Sc3In4Si2 [P-62m]; PET-MAD-S 1.6 (machine-learned potential); C44 16.54 GPa; polycrystalline Poisson's ratio ν (Hill average) 0.378; isotropic aggregate V_P 4.215 km s⁻¹; transverse elastic wave velocity in the polycrystal 1.868 km s⁻¹; Debye temperature (elastic) 226.7 K
Al₂NP [P3m1], under biaxial strain of +1% in the (0001) plane, other dimensions fixed; r2SCANh; calculated E_g 0.8 eV
SrV2O6 [C2/m], +0.8% biaxial strain in the (010) plane; CHGNet 0.3.0+D3(BJ) (machine-learned potential); atomic volume 13 Å³/atom [measured: unstrained SrV2O6 (Pnma): volume 12.49 Å³/atom (diffraction)]
TiV2SnS8 [P2/m]; mTASK; electronic density of states near the Fermi level (within about 0.4 eV) 0.289 states/eV per atom; near-E_F spin polarization 84.26 %; largest local spin magnetic moment μ_spin 1.614 Bohr magnetons
Ca₂GaSbO₆ [I4/m]; r2SCAN; static ε_r 22
ordered In₀.₂₅Ga₀.₇₅Sb₀.₂₅As₀.₇₅ [Pm]; MACE-MPA-0 (machine-learned potential); atomic volume 27 Å³/atom
BaMnSn [P4/nmm]; PBEsol; calculated E_g 0.0 eV
Cs2Rb2OAt2 [I4/mmm]; HSE06; electron effective mass 0.31 m0
Mg₂GeZnO₄ [Pmm2], in the unit cell of Mg₂SnZnO₄; r2SCAN+rVV10; calculated E_g (direct) 2.624 eV
YRhSe [F4̄3m]; r2SCAN; ΔE_f -1.2 eV atom⁻¹
Sc3NiCu2 [Cmmm]; r2SCAN; lowest zone-center optical phonon frequency (negative if imaginary) 47.67 cm⁻¹
LaNiSb [F-43m]; PET-OMat-S (machine-learned potential); atomic volume 24 Å³/atom
wurtzite GaP [P63mc], at 1.5 GPa; PBEsol+D4; lowest zone-center optical phonon frequency (negative if imaginary) 70.23 cm⁻¹; average ε_∞ 10.21; directionally averaged long-wavelength refractive index 3.195 [measured: GaP (F-43m) at ambient pressure: electronic permittivity 9.1 (optical dielectric constant), refractive index 3.36 (at 640 nm)]
Li2InGaSe4 [I-4]; r2SCAN+D3(BJ)-ATM; harmonic mean of the directional hole effective masses 0.532 m0
hafnium germanate (HfGeO₄) [I4₁/a], biaxial ε_∥ = +2.4%, (001) plane; PBEsol; atomic volume 11 Å³/atom [measured: unstrained HfGeO4 (I41/a): volume 10.34 Å³/atom (diffraction)]
Sr₂K₂NiO₂S₂ [I4/mmm], in the unit cell of Sr₂K₂NiO₂Se₂; r2SCAN+rVV10; calculated E_g 0.0 eV
8H-carborundum [P6₃mc], under uniaxial strain of +1.5% in the [11̄00] direction; r2SCAN; lowest zone-center optical phonon frequency (negative if imaginary) 114.0 cm⁻¹; average ε_∞ 6.623; directionally averaged long-wavelength refractive index 2.574 [measured: unstrained SiC (phase not stated): electronic permittivity 6.7 (table mostly at 300 K); unstrained SiC (α, wurtzite, P63mc): refractive index 2.65 (300 K)]
Na₂CuAsSe₄ [I4̄2m]; HSE06; calculated E_g 1.0 eV
GaAl6N3As4 [C2/m]; PBEsol; average of the 6 shortest interatomic distances from the N site 2.181 Å
RbCsPtC₂ [P3m1]; TM; calculated E_g 1.2 eV
platinum diphosphide (PtP₂) [Pa3̄], in the unit cell of PtAs₂; HSE06; calculated E_g (direct) 1.604 eV
La₆Sb₂AsTe₃ [C2/m]; r2SCAN; mean nearest-neighbour (NN) distance of arsenic for a coordination number of 6 3.157 Å; mean nearest-neighbour (NN) distance of antimony for a coordination number of 6 3.270 Å
Lu4Si3GeS4 [I-42m]; r2SCAN; ΔE_f -1.4 eV atom⁻¹
Ag₂GeMoN₄ [I4̄]; HSE06; lowest zone-center optical phonon frequency (negative if imaginary) 59.06 cm⁻¹
ZnIn₂SeS₃ [Cm]; PBEsol; ΔE_f -0.6 eV atom⁻¹
ScInAlN₃ [P3m1], biaxial ε_∥ = +2%, (0001) plane; PET-OMat-S (machine-learned potential); atomic volume 11 Å³/atom
ScHf2NbO8 [I-4]; r2SCAN+rVV10; atomic volume 11 Å³/atom
B₅N₂P₂As [I4̄m2]; r2SCAN; atomic volume 10 Å³/atom
RhNiCuSn [F-43m]; HSE06 (remark: without LO-TO splitting); highest-frequency Γ mode without LO–TO splitting 215 cm⁻¹
SrFeF₆ [R3̄]; PBEsol+SOC (remark: doubtful: the average over energy may be far from the value at the Fermi level itself, and can even change the other way); electronic density of states near the Fermi level (within about 0.2 eV) 0.921 states/eV per atom
WOI4 [I4/m]; vdW-DF2; arithmetic mean of the Voigt and Reuss shear moduli 10.97 GPa; VRH-averaged elastic modulus E 28.20 GPa; polycrystalline Poisson's ratio ν (Hill average) 0.285
CuGeSbTe [R3m], sheared by +3.6% between the [0001] and [112̄0] axes; r2SCAN; electronic density of states near the Fermi level (within about 0.2 eV) 0.180 states/eV per atom; average Fermi velocity 4.910 10⁵ m/s; strain energy 2.692 meV per atom; shear stress τ 0.875 GPa